First-principles data

formula; space group; case; experimental value; method; remark; result
antiperovskite Rb3AuO; Pm-3m; -; volume 33.29 Å³/atom (diffraction); r2SCAN+rVV10; -; volume 32.4 Å³ per atom
Cs2K3Mg4F13; I4/mmm; -; -; r2SCAN+rVV10; -; calculated band gap 7.20 eV
Ho6Ni13Si3; R-3m; -; -; DFT (r2SCAN); 4f moments left out; net magnetic moment 0.00 μB per atom
TbCu2Si2(112) surface; I4/mmm; -; -; DFT (r2SCAN); -; work function 4.39 eV
YInAl2O6; Pmc21; -; -; DFT (r2SCAN); -; volume 10.0 Å³ per atom
Ce7O12; R-3; -; -; DFT (r2SCAN); -; formation energy -3.75 eV per atom
HgIn2TiS6(001) surface; I4_1/amd; -; -; r2SCAN+rVV10; -; ionization potential 6.17 eV
Bi14O16(SO2)(SO4)4; C2; -; -; r2SCAN+rVV10; -; net magnetic moment 0.00 μB per atom
ZrSb2O7(311) surface; C2/c; -; -; DFT (r2SCAN); may be polar; surface energy 1.22 J/m²
Mg2WMo5Se8; P1; -; -; DFT (r2SCAN); -; volume 20.9 Å³ per atom
Cs2CdZn5O7; Pmn2_1; Li_Zn; -; derived from HSE06, and from the study of a defect (r2SCAN+rVV10, against HSE06's band edges, with one trapped carrier's self-interaction removed); -; distance of the dopant's acceptor level from the nearer band edge 0.70 eV
CaHfTeO6; P312; -; -; r2SCAN+rVV10; -; volume 13.4 Å³ per atom
Y2CdSe4(201) surface; Pnma; -; -; r2SCAN+rVV10; may be polar; surface energy 0.78 J/m²
YSc2Ge6SbTe12; P-1; -; -; DFT (r2SCAN); -; bulk modulus 29 GPa
RuZn; P4/nmm; -; -; DFT (LDA); -; bulk modulus 200 GPa
Lu3Cu3AlSi2; Cmc21; -; -; DFT (r2SCAN); -; mean energy of a set of vacancies 2.05 eV
BaSr2ONF; Pnma; no spin; -; hybrid DFT (HSE06); -; "calculated least direct gap 2.47 eV; density 5.10 g/cm³"
Ti2GaAl4Ge(001) surface; C2/m; -; -; DFT-PBEsol; -; work function 4.40 eV
Ce2Ni4Al3(101) surface; Cmce; spin polarization neglected; -; DFT (r2SCAN); -; surface energy 1.45 J/m²
AgInSiSe4; I-4; Ga_Si; -; the study of a defect (r2SCAN, along one configuration coordinate); -; "width of the defect's emission band at half its height, at 300 K 0.27 eV; defect's Huang-Rhys factor 10.2"
Y3PuGe3; R3c; -; -; DFT (r2SCAN); -; net magnetic moment 0.00 μB per atom
SrLaMgTaO6; Pc; -; -; DFT (r2SCAN); -; net magnetic moment 0.00 μB per atom
LaYPb6; Fm-3m; -; -; DFT (r2SCAN); -; volume 29.6 Å³ per atom
Ti2MoB4C; R-3m; -; -; DFT (r2SCAN); -; formation energy -0.84 eV per atom